First-principles data

## Mg<sub>3</sub>Sb<sub>2</sub> [P-3m1, no. 164], -3% biaxial strain in the (0001) plane
LAK results
total energy per atom referenced to zero strain: 17.68 meV per atom
average in-plane stress (tensile positive): -3.687 GPa

## AlB2-type HfB2 [P6/mmm], at 2.5 GPa
DFT-PBE results
volume: 9.8 Å3/atom
experiment: HfB2 (P6/mmm) at ambient pressure: volume 9.90 Å³/atom (diffraction)

## L12 LaPd<sub>3</sub>, -3.6% biaxial strain in the (001) plane
DFT-r2SCAN results
D(E) averaged from about 0.2 eV below to about 0.2 eV above E<sub>F</sub>: 0.229 states/eV per atom
mean magnitude of the group velocity on the Fermi surface: 7.840 10⁵ m/s
directionally averaged bare plasma frequency: 4.680 eV
ω<sub>p</sub> (basal plane): 4.618 eV
Drude plasma energy ħω_p along the c axis: 4.801 eV
directionally averaged resistivity–mean free path product: 18.62 10⁻¹⁶ Ω m²

## Ag<sub>2</sub>InGa [P4/mmm, no. 123]
DFT (LDA) results
formation energy: 0.03 eV per atom

## ZnSO<sub>4</sub> [I-4, no. 82]
DFT-PBEsol results
incompressibility: 19 GPa

## α-Pt<sub>2</sub>Si, +1.5% uniaxial strain along [100]
DFT-PBE results
D(E) averaged from about 0.2 eV below to about 0.2 eV above E<sub>F</sub>: 0.265 states/eV per atom
mean magnitude of the group velocity on the Fermi surface: 10.07 10⁵ m/s
total energy per atom referenced to zero strain: 1.720 meV per atom
σ<sub>uniaxial</sub> (tensile > 0): 2.281 GPa

## 2H-MoSSe, +2% biaxial strain in the (0001) plane
rev-vdW-DF2 results
remark: without LO-TO splitting
highest-frequency Γ mode without LO–TO splitting: 421 cm-1
experiment: MoSSe (Janus 2H-type monolayer, P3m1): highest zone-centre phonon 444 cm⁻¹ (monolayer, 10 K, Raman)

## TaNbN<sub>2</sub> [P-6m2, no. 187], 2 + 2 superlattice
PET-OMat-S (machine-learned potential) results
formation energy: -1.17 eV per atom